Computed values

With LDA, we obtain for a two-dimensional structure of TiS2I2 (space group #2) (2-layer-thick film) an ionization energy of 6.02 eV.
With r²SCAN+rVV10, we obtain for Sc4Nb6Ge5As (space group Cm) (close pair) a DOS within ~0.4 eV of E_F of 0.497 states/eV per atom and a pair binding energy (negative = bound) of -0.176 eV.
Calculations on TaNb6Mo2 (space group C2/m) with PET-OMat-S (machine-learned potential) yield a volume of 17.7 Å³/atom.
With optPBE-vdW, we obtain for Si substituting for Cu in Sr2CuO3 (space group Immm) (1 in 5) (remark: doubtful: it includes the strain energy of another functional's geometry) a substitution energy of -2.64 eV.
Calculations on RbBS2 (space group #167) with HSE yield a volume of 28.3 Å³/atom. Measurements on it find a volume of 26.48 Å³/atom (diffraction).
Calculations on MgK2GeS4 (space group #5) with r²SCAN+D3(BJ) yield a volume of 25.6 Å³/atom.
With r²SCAN, we obtain for Cr substituting for Mn in MnFeSn4 (space group I422) (1 in 4) a DOS within ~0.4 eV of E_F of 0.532 states/eV per atom, a spin polarisation in the vicinity of the Fermi level of -20.14 %, a total spin magnetic moment of the cell of 20.2 Bohr magnetons and a largest on-site spin moment of 3.432 Bohr magnetons.
With N12-SX, we obtain for a (001)-oriented film of ZrTl2Br6 (slab thickness of about 12 Å, indexed in the ordered cell, Br atoms nearest the surface replaced with Cl) a calculated energy gap of 3.72 eV.